Calculated properties

With r²SCAN, we obtain for In4PSb3 (R3m) (-2.25% uniaxial strain along [0001]) an atomic volume of 32.4 Å^3/atom.

Calculations on Ta4Nb7 (P-1) (at 6 GPa) with PET-OMat-S (machine-learned potential) yield an atomic volume of 17.7 Å^3/atom.

Calculations on tetragonal BaYRe₄P₄ (P4/mmm) (external pressure of 3 GPa) with r²SCAN yield an incompressibility of 131 GPa.

Calculations on cubic GaSe (F4̄3m) with LDA (remark: doubtful: it includes the strain energy of another functional's geometry) yield an E − E(I4/mmm) of 261.3 meV per atom.

Calculations on orthorhombic BaGa₂B₂O₇ (Cmcm) with r2SCAN-L (remark: doubtful: it includes the strain energy of another functional's geometry) yield a formation energy per atom of -2.47 eV per atom.

With GGA-PBEsol, we obtain for Zn3AsCl3 (Pm) an average electron effective mass of 0.22 m0.

With BLYP, we obtain for D022 TaPd3 (I4/mmm) an electronic DOS in a window of about ±0.2 eV centered on the Fermi energy of 0.395 states/eV per atom and an average vF of 5.116 10⁵ m/s.

With GGA-PBEsol, we obtain for orthorhombic Ti₄CoCu₃ (Pmm2) an atomic volume of 13.7 Å^3/atom.

Calculations on tetragonal Cu₈Si (I4/mmm) with PET-OMAD-S (machine-learned potential) yield an isotropic shear modulus μ (Hill approximation) of 49.15 GPa, a modulus of elasticity (Hill average) of 132.7 GPa, an elastic stiffness coefficient c11 of 244.3 GPa, an elastic stiffness coefficient c12 of 71.13 GPa, an elastic stiffness coefficient c13 of 128.3 GPa and an elastic stiffness coefficient c33 of 178.7 GPa.

With PET-OMat-S+D3(BJ) (machine-learned potential), we obtain for monoclinic Zr₂TiPd₂Ni₂As₄ (Pm) an incompressibility of 142 GPa.

With PET-OMat-S (machine-learned potential), we obtain for hexagonal Y₂Cu₂Te (P6̄m2) an incompressibility of 68 GPa.

As measured, Br (Cmce) has a volume of 32.57 Å³/atom (123 K, diffraction). With rVV10, we obtain for monoclinic Br (C2/m) an atomic volume of 32.2 Å^3/atom.

With r²SCAN, we obtain for trigonal Be₄CdS₅ (P3m1) an orientationally averaged effective hole mass (harmonic average) of 0.759 m0.

With BLYP, we obtain for monoclinic CoNiSi₂ (P2₁) (ε_biax = +3.6% in the (010) plane, all other strains zero) a calculated electronic band gap of 0.00 eV.

Calculations on AgAuGa2S4 (P2221) with LDA yield an average electron effective mass of 0.09 m0.

Calculations on PdAu5In2 (Pmm2) with r2SCAN-L yield an electronic DOS in a window of about ±0.2 eV centered on the Fermi energy of 0.311 states/eV per atom.